Computed values

wurtzite aluminum arsenide, +3% biaxial strain in the (0001) plane, other dimensions held; DFT (PBE); calculated electronic band gap 1.28 eV; vs experiment: unstrained AlAs (zincblende, F-43m): band gap = 2.13 eV (300 K, indirect)
Ge3Si3N8 [R3]; PET-OMat-S (machine-learned potential); B_0 217 GPa
W2MoN3 [P3m1], +2% biaxial strain in the (0001) plane, other dimensions held; DFT (PBE); DOS within ~0.4 eV of E_F 0.738 states/eV per atom; average in-plane stress (tensile positive) 10.18 GPa
ThOs2Si2 [I4/mmm], -1.5% uniaxial strain along [001]; DFT (r2SCAN); average transverse strain 0.368 %
ordered Sc0.75Ga0.25N [P4/mmm]; DFT (PBEsol); calculated density 4.993 g/cm3; mean distance to the closest neighbouring atom 2.170 Å; lattice parameter a 3.135 Å; c lattice constant 8.817 Å; average distance from the Ga site to its 6 nearest neighbors 2.198 Å
CsKHfF6 [P3m1], +1.2% biaxial strain in the (0001) plane; PET-OMat-S (machine-learned potential); strain energy 0.710 meV atom⁻¹; average in-plane stress (tensile positive) 0.495 GPa
YBa2NbO6 [P4/mmm]; SevenNet-l3i5 (machine-learned potential); Voigt–Reuss–Hill shear modulus 71.67 GPa; E_Hill 181.3 GPa; elastic constant C11 263.8 GPa; elastic constant C12 74.27 GPa; elastic constant C13 59.25 GPa; elastic constant C33 244.8 GPa; vs experiment: YBa2NbO6 (Fm-3m): Young's modulus = 217 GPa (nanoindentation)
Mg2ZnO3 [P-3m1]; PET-MAD-S 1.6 (machine-learned potential); V/N 9.5 Å3/atom
Heusler Ni2CuSn; DFT (PBEsol); formation energy from the elements -0.18 eV per atom
WC-type tungsten mononitride, -1.5% biaxial strain in the (11-20) plane; revPBE; DOS within ~0.2 eV of E_F 0.510 states/eV per atom; average electron speed at the Fermi level 7.006 10⁵ m/s; strain energy 11.01 meV atom⁻¹; average in-plane stress (tensile positive) -11.69 GPa
yttrium niobate [P2/c]; DFT (r2SCAN); V/N 12.2 Å3/atom; vs experiment: YNbO4 (C2/c): volume = 12.22 Å³/atom (diffraction)
CsRbSn2Br6 [P4/mmm]; PET-OMat-S+D3(BJ) (machine-learned potential); V/N 39.2 Å3/atom
alpha-gallium(III) oxide, -0.5% biaxial strain in the (0001) plane; DFT (PBE); V/N 10.0 Å3/atom; vs experiment: unstrained Ga2O3 (C2/m): volume = 10.44 Å³/atom (273 K, diffraction)
PtAg2Cu3 [P4mm]; DFT (PBEsol) (remark: doubtful: it includes the strain energy of another functional's geometry); formation energy from the elements 0.01 eV per atom
GaAl2P3 [Imm2], on the lattice of GaAl2As3; PET-OMat-S (machine-learned potential) (remark: without LO-TO splitting); maximum zone-center phonon frequency (no LO-TO splitting) 369 cm⁻¹
Tl3BiSbCl9 [P3m1]; DFT (PBE); hole conductivity effective mass (directional harmonic mean) 0.882 mₑ
ordered W0.25Mo0.75N [P2/m], +0.5% uniaxial strain along [010]; DFT (PBEsol); DOS within ~0.2 eV of E_F 0.436 states/eV per atom; strain energy 0.312 meV atom⁻¹; uniaxial stress (+ tensile, − compressive) 2.483 GPa
pyrochlore yttrium hafnate [Fd-3m], -2% biaxial strain in the (001) plane; MACE-MPA-0+D3(BJ) (machine-learned potential); V/N 12.7 Å3/atom
W3MoS2Te6 [Pm], -1.2% uniaxial strain along [100]; DFT-LDA; DOS within ~0.4 eV of E_F 0.295 states/eV per atom
ZrWN2 [Imm2]; DFT (PBE); V/N 11.2 Å3/atom
SbNbTe5 [Pm]; DFT (PBE); formation energy from the elements 0.07 eV per atom
In2GaP2As [Imm2]; PET-MAD-S 1.6 (machine-learned potential); formation energy from the elements -0.41 eV per atom
Mn6GaSn [P-6m2]; MACE-MPA-0 (machine-learned potential) (remark: without LO-TO splitting); maximum zone-center phonon frequency (no LO-TO splitting) 215 cm⁻¹
In2GaAl3Sb6 [P3m1]; DFT (r2SCAN); CBM effective mass 0.06 mₑ